Cl6Li2Te (space group Pnnm, no. 58) by hybrid DFT (HSE06) → calculated band gap 3.36 eV
SiZr (space group Fm-3m, no. 225) by r²SCAN+rVV10 → calculated band gap 0.00 eV [experiment: SiZr (phase not stated): band gap = 0 eV (metallic, no gap)]
Al3CuP2S2 (space group Pmn21, no. 31) by hybrid DFT (HSE06) → calculated band gap 2.07 eV
ClOSc (space group Pmmn, no. 59) by hybrid DFT (HSE06) → calculated band gap 5.98 eV
B2C6La (space group Cmmm, no. 65) by DFT (r2SCAN) → calculated band gap 0.00 eV
As2GeHfTe6 (space group Cm, no. 8) by r²SCAN+rVV10 → calculated band gap 0.35 eV
Cl4Tl2Zn (space group P21/c, no. 14) by hybrid DFT (HSE06) → calculated band gap 4.97 eV
AuCs3I2 (space group I4/mmm, no. 139) by G0W0 with spin-orbit coupling → calculated band gap 5.06 eV
H4K4O (space group Fmm2, no. 42) by hybrid DFT (HSE06) → calculated band gap 4.59 eV
As2KPt2Y (space group P63/mmc, no. 194) by DFT-PBEsol → calculated band gap 0.00 eV
alpha-N5P3 (space group C2/c, no. 15) by DFT (r2SCAN) → calculated band gap 4.15 eV [experiment: N5P3 (amorphous): optical gap = 5.1 eV (film, approximate value)]
NaGa2Al2 (space group I4/mmm) by DFT (LDA) → calculated band gap 0.00 eV
rutile CoF2 by r²SCAN+U → calculated band gap 3.84 eV
Sc2MgRu (space group P4/mmm) by DFT (r2SCAN) → calculated band gap 0.00 eV
CaI3(SCN) (space group P21/m) by hybrid DFT (HSE06) → calculated band gap 1.75 eV
As3BGa2O12 (space group C2, no. 5) by hybrid DFT (HSE06) → calculated band gap 5.92 eV
BCl3H4Li4 (space group Cc, no. 9) by DFT-PBEsol → calculated band gap 6.13 eV
In2Se2Te (space group R-3m, no. 166) by hybrid DFT (HSE06) → calculated band gap 0.00 eV
Cu3LiS8 (space group R-3, no. 148) by DFT-PBEsol → calculated band gap 0.00 eV
Na2SrS2 (space group P-3m1) by hybrid DFT (HSE06) → calculated band gap 4.02 eV
K2O6TiU (space group C2/m, no. 12) by hybrid DFT (HSE06) → calculated band gap 3.69 eV
HgIn2Se4 (space group C2/m, no. 12) by HSE06+D3 → calculated band gap 1.03 eV [experiment: HgIn2Se4 (I-4): band gap = 1.58 eV (experimental column of Table 2)]
BaAlSiH (space group P3m1) by G0W0 with spin-orbit coupling → calculated band gap 1.32 eV
ClFN2Th2 (space group P4/nmm, no. 129) by DFT (r2SCAN) → calculated band gap 3.04 eV